Calculated properties

Au9Ti24N16 (Cm); r2SCAN meta-GGA; volume: 12.3 Å³/atom
triclinic Al4F30In4NiZn (P-1); r2SCAN+rVV10; volume: 11.7 Å³/atom
orthorhombic GeIr (Pnma); r2SCAN meta-GGA; volume: 15.7 Å³/atom; vs expt.: volume = 15.37 Å³/atom (diffraction)
cubic Mg26O31Ti6 (Pm-3m), treated as non-magnetic; r2SCAN meta-GGA; volume: 9.5 Å³/atom
monoclinic CuInS4Sc2 (P2/m); r2SCAN+rVV10; volume: 20.1 Å³/atom
triclinic Bi10CuLaO28Ta4 (P1); HSEsol; volume: 14.2 Å³/atom
rhombohedral Al2O6SiZn (R3); r2SCAN+U; volume: 8.6 Å³/atom
orthorhombic HfLa2Te5 (Pnma); r2SCAN+rVV10; volume: 30.6 Å³/atom
Sc3Ge6SbTe12 (P-1); r2SCAN+rVV10; volume: 29.0 Å³/atom
monoclinic LaN6Ta3 (P21/m); r2SCAN meta-GGA; volume: 11.9 Å³/atom
monoclinic Bi3C20CoIn8Pb8Ti8Zr28 (Cm); r2SCAN meta-GGA; volume: 18.2 Å³/atom
trigonal C28CuHf32S8 (P3m1); DFT (PBEsol); volume: 13.6 Å³/atom